Compound  Space group  System  measured  Theory  Remark  Result
SrH2S3  P21  -  -  r²SCAN+rVV10  -  shear modulus 12 GPa; tensile modulus 31 GPa
Cd5OS4  I-4m2  (101) surface plane  -  r2SCAN  -  surface energy σ 0.56 J/m2
Te15SeO48  R-3  -  -  r²SCANh  -  theoretical bandgap energy 2.76 eV
Sc4Be6NaSi12O36  P6/m  -  -  r2SCAN  -  crystallographic density Dx 2.67 g/cm^3; energy relative to competing phases 30 meV atom⁻¹; atomization energy per atom 6.48 eV atom⁻¹; Fermi-level density of states 0.09 per eV per atom
ordered Ba0.5Sr0.5Te  P4/mmm  -  -  r²SCAN+rVV10  -  B0 34 GPa
Al9Ir9Ba2  P4/nmm  -  -  r²SCAN+rVV10  -  area-averaged γ of the equilibrium crystal shape (ECS) 0.74 J/m2; Wulff area ratio A_{hkl}/A_total for the dominant form 76 %; flatness of the equilibrium crystal shape 5.84; elongation of the equilibrium crystal shape 1; Wulff shape sphericity Ψ 0.57; formation energy of a 5-nanometer particle -0.723 eV atom⁻¹
SnSbO4  Cmmm  -  -  r²SCAN+rVV10  -  B0 188 GPa
ordered Ga0.75Al0.25N  Pm  -  Ga0.75Al0.25N (alloy, P63mc): band gap 3.95 eV (film, 106 nm, 300 K, spectroscopic ellipsometry)  HSE06  -  theoretical bandgap energy 3.72 eV
Re3Mo4Ta3Li4N16  Amm2  -  -  r2SCAN  -  volume 9.9 Å³/atom
ordered W0.5Mo0.5O3  Pmn21  -  -  r²SCAN+U+rVV10  -  volume 12.3 Å³/atom
OsSeS  P213  -  -  r²SCAN+rVV10  -  volume 16.2 Å³/atom
InPt2NiSb2  P63/mmc  (10-10) surface plane  -  r2SCAN  -  H adsorption energy (r2SCAN) -0.52 eV; S adsorption energy (r2SCAN) -0.38 eV; E_ads(H) − E_ads(S) (r2SCAN) -0.15 eV
ScYO3  P63cm  -  -  HSE06  -  volume 13.3 Å³/atom
HgAuRe2Ti3  Cmmm  (010) surface plane  -  PET-MAD, on structures that it relaxed and DFT didn't  on (010), nearest to Au  H2 dissociation barrier starting from the gas-phase molecule, with energies and relaxed structures from a machine-learned interatomic potential 0.76 eV; energy of the H2 dissociation transition state, optimised and evaluated with a machine-learned interatomic potential 0.76 eV
Al10Cu3Se17  C2  -  -  r2SCAN  -  theoretical bandgap energy 0.00 eV
Al7BeAg7CaTe16  P2  -  -  HSEsol  -  theoretical bandgap energy 1.76 eV
Bi2O3  P2/c  orbitals: Bi O  -  r²SCAN+D4  -  theoretical difference between the minimum direct gap and the fundamental band gap of the freestanding monolayer 0.07 eV; ionisation energy of a free-standing layer 4.89 eV; vacuum level offset ΔE_vac between the two sides of an isolated layer 0.00 eV; theoretical Eg(monolayer) − Eg(bulk) 0.92 eV; isolated-layer net areal moment density m/A 0 μB per nm²
TaHf4N4  I4/m  neutral N vacancy defect, N-rich  -  r2SCAN  -  defect formation enthalpy ΔHf 3.77 eV
Fe3V17Sb16  P2  (100) surface plane, slab: large  -  learned potential, on a structure that it relaxed and DFT didn't  -  hydrogen adsorption energy predicted by a machine-learning interatomic potential on a structure optimised by the potential rather than by DFT 0.08 eV; sulfur adsorption energy predicted by a machine-learning interatomic potential on a structure optimised by the potential rather than by DFT -1.52 eV; ΔE_H* − ΔE_S* (ML potential, geometry relaxed by the same potential and not by DFT) 1.60 eV
Ir11GaAg12S24  P-3m1  -  -  r²SCANh  -  theoretical bandgap energy 1.89 eV
ZnNa2TeO5  C2/c  -  -  a learned potential, on a structure that the potential relaxed and DFT didn't  -  volume after relaxation with a machine-learning interatomic potential instead of DFT 12.02 Å³/atom; formation energy from a machine-learning potential on its own relaxed structure without DFT relaxation -1.579 eV atom⁻¹; energy relative to competing phases from a machine-learning potential, on a geometry optimized with the potential but not with DFT 99 meV atom⁻¹
ZrGeSi  Cmcm  -  -  PBEsol  -  formation energy -0.73 eV atom⁻¹
wurtz-stannite CdCu2SiS4  -  -  volume 19.24 Å³/atom (diffraction)  r²SCAN+rVV10  -  volume 18.9 Å³/atom
Cr3Si-type OsMo3  -  (321) surface plane  -  r2SCAN  -  surface energy σ 3.20 J/m2
Ti4C3N  I4/mmm  -  -  r2SCAN  -  net spin moment 0.00 Bohr magnetons per atom
Ni2W3N  P4132  (310) surface plane, ISPIN = 1  -  r2SCAN  -  work function 4.54 eV
SnNa4Se4  P-421c  (102) surface plane  -  r²SCAN+rVV10  -  surface energy σ 0.42 J/m2
CoY2SiI2  R3m  -  -  r2SCAN  -  B0 23 GPa
Y4Pb3F18  P-421c  -  -  r2SCAN  -  formation energy -3.73 eV atom⁻¹
ZnFe7Si4O16  P21/c  -  -  r²SCAN+U  -  crystallographic density Dx 4.44 g/cm^3; energy relative to competing phases 7 meV atom⁻¹
CsTeO2F  Cm  -  -  r²SCAN+rVV10  -  net spin moment 0.00 Bohr magnetons per atom
Rh2HoP2  P4/nmm  -  -  r2SCAN  -  formation energy -1.19 eV atom⁻¹